Simulation summary

With r2SCAN+U, we obtain for VWO4 (Cmcm) a computed band-gap energy (incl. SOC) of 0.81 eV.
Calculations on CsPuGeS<sub>3</sub> (P2<sub>1</sub>/m) with r2SCAN+rVV10 yield a computed band-gap energy (incl. SOC) of 0.31 eV.
Calculations on K<sub>3</sub>Tm<sub>2</sub>BiTe<sub>6</sub> (C2/m) with HSE06 hybrid DFT (remark: 4f levels left out) yield a computed band-gap energy (incl. SOC) of 1.93 eV and a computed smallest same-k valence-to-conduction gap with SOC of 1.94 eV.
Calculations on K<sub>2</sub>DyBiSe<sub>4</sub> (P2/m) with HSE06 hybrid DFT (remark: 4f levels left out) yield a computed band-gap energy (incl. SOC) of 1.98 eV and a computed smallest same-k valence-to-conduction gap with SOC of 2.03 eV.
With r2SCAN+rVV10, we obtain for Sr<sub>4</sub>Ir (Cmce) a computed band-gap energy (incl. SOC) of 0.00 eV.
Calculations on CsNp(AsO<sub>4</sub>)<sub>2</sub> (P-3) with r2SCAN meta-GGA yield a computed band-gap energy (incl. SOC) of 0.90 eV.
Calculations on Cs3TmBi2S6 (C2/m) with r2SCAN+rVV10 (remark: 4f levels left out) yield a computed band-gap energy (incl. SOC) of 1.72 eV and a computed smallest same-k valence-to-conduction gap with SOC of 1.72 eV.
Calculations on PbTm2S4 (No. 62) with HSE06 hybrid DFT (remark: 4f levels left out) yield a computed band-gap energy (incl. SOC) of 2.64 eV and a computed smallest same-k valence-to-conduction gap with SOC of 2.91 eV.
Calculations on Na<sub>3</sub>TmBi<sub>2</sub>S<sub>6</sub> (C2/m) with HSE06 hybrid DFT (remark: 4f levels left out) yield a computed band-gap energy (incl. SOC) of 2.10 eV and a computed smallest same-k valence-to-conduction gap with SOC of 2.30 eV.
With r2SCAN+rVV10, we obtain for K<sub>2</sub>PbPuSe<sub>4</sub> (P2/m) a computed band-gap energy (incl. SOC) of 0.27 eV.
Calculations on Rb<sub>3</sub>LiPa<sub>3</sub>S<sub>8</sub> (R-3m) with r2SCAN+rVV10 yield a computed band-gap energy (incl. SOC) of 0.34 eV.
With GW (G0W0@HSE06), we obtain for Cd4ZnO5 (I4) a computed band-gap energy (incl. SOC) of 1.60 eV. Experiment gives Cd0.8Zn0.2O (alloy, Fm-3m) an optical gap of 2.52 eV (film, Optical gap).
With r2SCAN+rVV10, we obtain for Ba<sub>8</sub>SbP<sub>4</sub> (C2/m) a computed band-gap energy (incl. SOC) of 0.00 eV.
With HSE06 hybrid DFT, we obtain for TlPm(SO<sub>4</sub>)<sub>2</sub> (C2/m) (remark: 4f levels left out) a computed band-gap energy (incl. SOC) of 6.32 eV and a computed smallest same-k valence-to-conduction gap with SOC of 6.40 eV.
Calculations on TmBi2O4I (P4/mmm) with HSE06 hybrid DFT (remark: 4f levels left out) yield a computed band-gap energy (incl. SOC) of 1.79 eV and a computed smallest same-k valence-to-conduction gap with SOC of 2.05 eV.
Calculations on YCu<sub>2</sub>ScTe<sub>4</sub> (P2/m) with GW (G0W0@r2SCAN) yield a computed band-gap energy (incl. SOC) of 0.75 eV.
With HSE06 hybrid DFT, we obtain for Rb<sub>2</sub>HoBiSe<sub>4</sub> (P2/m) (remark: 4f levels left out) a computed band-gap energy (incl. SOC) of 1.92 eV and a computed smallest same-k valence-to-conduction gap with SOC of 2.02 eV.
With r2SCAN meta-GGA, we obtain for DyBi<sub>2</sub>O<sub>4</sub>I (P4/mmm) (remark: 4f levels left out) a computed band-gap energy (incl. SOC) of 1.34 eV and a computed smallest same-k valence-to-conduction gap with SOC of 1.56 eV.
Calculations on Ba<sub>2</sub>Cu<sub>2</sub>NpS<sub>5</sub> (C2/m) with r2SCAN meta-GGA yield a computed band-gap energy (incl. SOC) of 0.65 eV.
Calculations on Ra3MnPaS6 (R-3c) with r2SCAN+rVV10 yield a computed band-gap energy (incl. SOC) of 0.47 eV.
Calculations on barium hexafluoroiridate(IV) (R-3) with r2SCAN meta-GGA yield a computed band-gap energy (incl. SOC) of 0.78 eV.
With r2SCAN+rVV10, we obtain for K<sub>4</sub>ScPu<sub>3</sub>Te<sub>8</sub> (R-3m) a computed band-gap energy (incl. SOC) of 0.66 eV.
Calculations on Li<sub>2</sub>CaIrCl<sub>8</sub> (P-1) with r2SCAN+rVV10 yield a computed band-gap energy (incl. SOC) of 0.52 eV.
With r2SCAN meta-GGA, we obtain for Na3Tm2BiS6 (C2/m) (remark: 4f levels left out) a computed band-gap energy (incl. SOC) of 2.67 eV and a computed smallest same-k valence-to-conduction gap with SOC of 2.72 eV.